tetragonal LiInSe2 (P-4m2, no. 115)
functional: SevenNet-l3i5 (machine-learned potential)
lowest optical phonon frequency at Γ (imaginary shown as negative): 64.62 cm⁻¹

rhombohedral ZrTaW2Mo4 (R-3m, no. 166)
functional: PET-OMat-S (machine-learned potential)
remark: without LO-TO splitting
maximum zone-center phonon frequency (no LO-TO splitting): 243 cm⁻¹

rhombohedral Mg2Zn3S5 (R3m, no. 160)
functional: HSE06 hybrid DFT
calculated band gap: 3.48 eV

tetragonal RbGaF4 (I-4m2, no. 119)
functional: revPBE
formation energy from the elements: -2.56 eV atom⁻¹

rhombohedral Si7C4Ge3 (R3m, no. 160), pressurized to 6 GPa
functional: rev-vdW-DF2
density of states N(E) averaged over approximately E_F ± 0.4 eV: 0.237 states/eV per atom

monoclinic Zn5HgSTe5 (Cm, no. 8)
functional: PET-OMat-S (machine-learned potential)
lowest optical phonon frequency at Γ (imaginary shown as negative): 20.53 cm⁻¹

rhombohedral GeSi7 (R3m, no. 160), (0001) plane strained biaxially by +1.6%
functional: revTPSS
electron effective mass m*: 0.27 m_0

monoclinic TaNb3AsP3 (Cm, no. 8), (001) plane strained biaxially by +3%
functional: DFT (PBEsol)
total energy per atom referenced to zero strain: 27.72 meV atom⁻¹
average in-plane stress (σ_xx + σ_yy)/2 (tensile > 0): 9.218 GPa

tetragonal BiCuSeO (P4/nmm, no. 129), (110) plane strained biaxially by -2%
functional: PET-OMat-S (machine-learned potential)
total energy per atom referenced to zero strain: 5.553 meV atom⁻¹
average in-plane stress (σ_xx + σ_yy)/2 (tensile > 0): -2.639 GPa

rhombohedral Al5As4Sb (R3m, no. 160)
functional: MACE-MPA-0+D3(BJ) (machine-learned potential)
VRH shear modulus G: 32.49 GPa
E_VRH: 86.17 GPa
C11: 133.0 GPa
C12: 59.84 GPa
C13: 53.66 GPa
C33: 144.0 GPa

MgCoO2 (R-3m), at 2 GPa
functional: DFT (PBEsol)
change in cell volume: -1.055 %

monoclinic Cd4S2SeTe (Cm, no. 8)
functional: HSE06@PBE
calculated band gap: 1.22 eV

Ga3SbN4 (P-43m)
functional: WC
density of states N(E) averaged over approximately E_F ± 0.2 eV: 0.264 states/eV per atom

L12 Ni3Pt (Pm-3m)
functional: DFT (PBEsol)
volume: 11.7 Å^3/atom

rhombohedral Al2AsSb (R3m, no. 160), (10-10) plane strained biaxially by +0.8%
functional: PBEsol+D3
calculated smallest direct gap: 0.335 eV

monoclinic RuCo5 (P2/m, no. 10), +1% [010] uniaxial strain, lateral dimensions fixed
functional: SevenNet-0 (machine-learned potential)
total energy per atom referenced to zero strain: 1.009 meV atom⁻¹
uniaxial tensile stress (negative in compression): 2.823 GPa

edgarbaileyite (Hg6Si2O7), ε_[010] = +0.5%, uniaxial
functional: CHGNet 0.3.0 (machine-learned potential)
volume: 18.7 Å^3/atom
experimental value: unstrained Hg6Si2O7 (C2/m): volume 16.74 Å³/atom (diffraction)

monoclinic NbTi2Ni2Si3 (Pm, no. 6)
functional: DFT (PBEsol)
formation energy from the elements: -0.48 eV atom⁻¹

orthorhombic K2Se3 (Cmc21, no. 36), (010) plane strained biaxially by -2%
functional: DFT-LDA
remark: without LO-TO splitting
maximum zone-center phonon frequency (no LO-TO splitting): 236 cm⁻¹

tetragonal GdErV2O8 (I-4m2, no. 119), applied [110]–[001] shear of +3.6%
functional: r2SCAN meta-GGA
maximum local spin moment: 6.879 Bohr magnetons

monoclinic Ta3PdSi4 (Pm, no. 6)
functional: DFT (PBEsol)
mass density: 10.57 g/cm³
average nearest-neighbor distance ⟨d_NN⟩: 2.460 Å
a: 5.030 Å
b lattice parameter: 3.756 Å
unit-cell parameter c: 6.366 Å
conventional unit-cell parameter β: 95.98 deg

rhombohedral ScBi2AlO6 (R3, no. 146)
functional: DFT (PBEsol)
formation energy from the elements: -2.19 eV atom⁻¹

monoclinic GeSiO4 (P21, no. 4), pressurized to 2 GPa
functional: DFT (PBEsol)
remark: doubtful
directionally averaged hole effective mass (harmonic mean): 3.439 m_0

trigonal Zn2SSe (P3m1, no. 156)
functional: PBE0@PBE
calculated band gap: 3.06 eV